Simulation summary

Calculations on a (20-1) slab of PtRuP8F24 in C2, No. 5 with r2SCAN+rVV10 (remark: perhaps lowered by a distortion) yield a γ_surf of 0.11 J/m^2.
With a learned potential, on slabs that it relaxed and DFT didn't, we obtain for Mn5Si3C in P63/mcm an area-weighted surface energy of the Wulff shape (MLIP-relaxed slabs, no DFT relaxation) of 2.05 J/m^2, an area fraction of the dominant facet family in the Wulff shape (MLIP-relaxed slabs, no DFT relaxation) of 55 %, a flatness of the Wulff polyhedron based on surface slabs relaxed only with a machine-learned force field of 1.08, an elongation of the equilibrium crystal shape from slabs relaxed with a machine-learned potential rather than DFT of 1 and an ECS sphericity from MLFF-relaxed slabs without DFT relaxation of 0.97.
Calculations on B2 LaMg in Pm-3m with r2SCAN yield a net magnetic moment μ of 0.00 Bohr magnetons per atom.
Calculations on LiMgHf3N4 in R3m with r2SCAN yield a net magnetic moment μ of 0.00 Bohr magnetons per atom.
Calculations on CsLiNi12Sb2O18 in C2/m with r2SCAN+U, with faces that a learned potential relaxed and DFT didn't yield a 5 nm particle formation energy from slabs optimized with a machine learning potential rather than DFT of -1.304 eV per atom.
Calculations on Cu11Au7Si2 in C2/m, No. 12 with r2SCAN yield a net magnetic moment μ of 0.00 Bohr magnetons per atom.
Calculations on ZnSiN2 in P3m1, No. 156 with HSE06 yield a ΔEf of -0.46 eV per atom.
With r2SCAN, we obtain for RhF3 in Pm-3m, No. 221 (no spin) an atomic volume of 15.4 Å3/atom. As measured, RhF3 (R-3c) has a volume of 11.64 Å³/atom (diffraction).
With derived from HSE06, and from the study of doping limits (r2SCAN, against HSE06's band edges), we obtain for NaLi5Ga7AlSb2Te12 in P1 a doping-limit window width of 0.62 eV.
With r2SCAN, we obtain for Pb2As2O7 in Imma a mass per unit volume of 8.34 g/cc, a decomposition energy ΔEd (compound minus competing phases) of 211 meV/atom and a cohesive energy of 4.06 eV per atom. Experiment gives Pb2As2O7 (phase not stated) a density of 6.85 g/cm³ (given as specific gravity).
Calculations on V2O5 in Cc, No. 9 with r2SCAN+U yield an atomic volume of 13.4 Å3/atom. Experimentally, V2O5 (Pmmn) has a volume of 12.91 Å³/atom (diffraction).
With r2SCAN, we obtain for CrSn6Ge6Te13 in P1, No. 1 a net magnetic moment μ of 0.00 Bohr magnetons per atom.